We ran r2SCAN on Pb4SeSn2Te5 [P3m1] and found that its ΔEf is -0.45 eV/atom.

We ran r2SCAN+rVV10 on CInSc2 [R3m] and found that its ΔEf is -0.70 eV/atom.

We ran PET-OMat-S (machine-learned potential) on GeInN2Ta4 [P-6m2] and found that its ΔEf is -0.53 eV/atom.

When SrHfF6 [Fm-3m] (started as Fm-3m) is calculated with r2SCAN+D3(BJ)-ATM, the ΔEf is -4.13 eV/atom.

When SSn4Te5 [C2/m] is calculated with r2SCAN+rVV10, the ΔEf is -0.26 eV/atom.

When Zn4S3Te [R3m] is calculated with r2SCAN, the ΔEf is -0.83 eV/atom.

We ran r2SCAN+D4 on Cs4S5Se [Cm] (remark: doubtful: it includes the strain energy of another functional's geometry) and found that its ΔEf is -1.05 eV/atom.

When Ti2NbMoN2 [Imm2] is calculated with PBEsol, the ΔEf is -1.06 eV/atom.

When AgAuCu4 [F-43m] is calculated with r2SCAN+SOC, the ΔEf is 0.03 eV/atom.

We ran LAK on layered LiRhO2 [R-3m] and found that its ΔEf is -1.58 eV/atom.

We ran r2SCAN+SOC on CuPbSr [I41md] and found that its ΔEf is -0.38 eV/atom.

When BiCaMgPSr [Cmc21] is calculated with PET-MAD-S 1.6 (machine-learned potential), the ΔEf is -1.09 eV/atom.

We ran PBEsol on CdPb2Se4Sn [R-3m] and found that its ΔEf is -0.49 eV/atom.

When CN3NbTi3 [P4mm] is calculated with vdW-DF2, the ΔEf is -1.34 eV/atom.

We ran LDA on RbHg2InSe4 [I222] and found that its ΔEf is -0.55 eV/atom.

When CaO6TiY2 [R3] is calculated with vdW-DF-cx (remark: doubtful: it includes the strain energy of another functional's geometry), the ΔEf is -3.59 eV/atom.

We ran vdW-DF2 on ZrTiAg [P4/nmm] and found that its ΔEf is -0.07 eV/atom.

When SrScAgSe3 [Cmcm] is calculated with HSE06, the ΔEf is -1.57 eV/atom.

When In2Li2S3Se [C2] is calculated with PBEsol, the ΔEf is -0.93 eV/atom.

We ran BEEF-vdW on BiMgPSi [I212121] and found that its ΔEf is -0.06 eV/atom.

We ran LDA on O6PtSeSr [P312] (remark: doubtful: it includes the strain energy of another functional's geometry) and found that its ΔEf is -1.62 eV/atom.

When CaMg3 [Fm-3m] is calculated with r2SCAN-L, the ΔEf is -0.05 eV/atom.

We ran r2SCAN+rVV10 on AsSn [C2/m] and found that its ΔEf is -0.08 eV/atom.

We ran LDA on Al8PAs3Sb4 [R3m] (remark: doubtful: it includes the strain energy of another functional's geometry) and found that its ΔEf is -0.27 eV/atom.

When Ca3Mg2Se6Sr [C2] is calculated with r2SCAN, the ΔEf is -2.00 eV/atom.

We ran r2SCAN+SOC on As5BGa3In [R3m] and found that its ΔEf is -0.21 eV/atom.

We ran r2SCAN+D3(BJ) on post-perovskite GeMgO3 and found that its ΔEf is -2.27 eV/atom. When GeMgO3 (phase not stated) is measured, the formation enthalpy is -1208.3 kJ/mol (298 K).

When BaSi [Cmcm] is calculated with r2SCAN, the ΔEf is -0.53 eV/atom. In experiments on BaSi (Cmcm), the formation enthalpy is -100.2 kJ/mol (powder, Knudsen effusion vapour pressures).

We ran LDA on K2NaO4Sb [I-4] (remark: doubtful: it relaxed to a cell whose proportions differ from the given one's by over 8%) and found that its ΔEf is -1.80 eV/atom.

When BrHN2Sr4 [R-3m] is calculated with PET-OMAD-S+D3(BJ) (machine-learned potential), the ΔEf is -1.20 eV/atom.

When BaPtSiZn2 [I4mm] is calculated with BLYP, the ΔEf is -0.56 eV/atom.

When AsTa3 [Pm-3n] is calculated with r2SCAN, the ΔEf is -0.21 eV/atom.